Calculated properties

Na2MgZrSe4 (space group P2/m) (biaxial ε∥ = +0.5%, (010) plane) was studied in HSE06, where its calculated band gap Eg equals 1.48 eV.
Experimentally, Ga0.75Al0.25As (alloy, F-43m) has a band gap of 1.81 eV (film, 300 K, direct, reflectivity). Within PBE0, Ga3AlAs4 (space group Pm) is found to have a calculated band gap Eg of 2.16 eV.
gahnite (ZnAl2O4) was studied in DD-r²SCANH, where its calculated band gap Eg equals 7.77 eV.
Sr4Sb2O (space group I4mm) (biaxial ε∥ = -1.2%, (001) plane) was studied in r²SCAN, where its calculated band gap Eg equals 1.35 eV.
Co2VSi3 (space group P-4m2) was studied in HSEsol, where its calculated band gap Eg equals 0.00 eV.
Ta4V2C3 (space group P3m1) (in the unit cell of Ta4Nb2C3) was studied in HSE06, where its calculated band gap Eg equals 0.00 eV.
In the lab, BaCd2As2 (P-3m1) at ambient pressure shows a band gap of 0.73 eV (powder, photoluminescence). CaAl2Si2-type BaCd2As2 (at 1 GPa) was studied in HSE06, where its calculated band gap Eg equals 1.02 eV.
Within rVV10, AuSeBr (space group P-1) is found to have a calculated band gap Eg of 0.26 eV.
In the lab, unstrained CdSe (sphalerite, F-43m) shows a band gap of 1.7 eV (300 K, direct). zinc-blende CdSe (biaxial ε∥ = -1.2%, (110) plane) was studied in PBEsol, where its calculated band gap Eg equals 0.42 eV.
As measured, unstrained LiO (P63/mmc) has an optical gap of 3.0 eV (powder, 295 K, UV/Vis diffuse reflectance). Föppl-structure LiO (biaxial ε∥ = +2%, (11-20) plane) was studied in WC, where its calculated band gap Eg equals 2.01 eV.
SnGeP2 (space group I-42d) was studied in HSE06, where its calculated band gap Eg equals 0.00 eV.
Ag4Si (space group Im-3m) was studied in HISS, where its calculated band gap Eg equals 0.00 eV.
Within WC, ZnInGaSe2STe (space group P1) is found to have a calculated band gap Eg of 1.10 eV.
MgSnCl6 (space group R-3) was studied in GW (G₀W₀@r²SCAN), where its calculated band gap Eg equals 4.82 eV.
Within LDA, NaCaAsO4 (space group I-4) is found to have a calculated band gap Eg of 3.76 eV.
Within PBEsol, cubic TiC (+1% uniaxial deformation along [110]) is found to have a calculated band gap Eg of 0.00 eV.
MgZn4S3Te2 (space group Cm) was studied in HSE06, where its calculated band gap Eg equals 2.23 eV.
Within HSE06, Y4AgAl3 (space group I4/mmm) is found to have a calculated band gap Eg of 0.00 eV.
Within HSE06+D3, GaBrI2 (space group P-1) is found to have a calculated band gap Eg of 3.33 eV.
Within PBEsol, Zr2Sn (space group P4/nmm) is found to have a calculated band gap Eg of 0.00 eV.
Within LDA, ScZrTe (space group P4/nmm) is found to have a calculated band gap Eg of 0.00 eV.
Within HISS, KGaO2 (space group P6_3/mmc) is found to have a calculated band gap Eg of 6.01 eV.
Mg2ZnCdTe4 (space group Pm) (+2.4% (001) biaxial strain, out-of-plane dimension fixed) was studied in rev-vdW-DF2, where its calculated band gap Eg equals 1.18 eV.
Within HSE06+D3, CaMgPCl (space group R-3m) is found to have a calculated band gap Eg of 2.87 eV.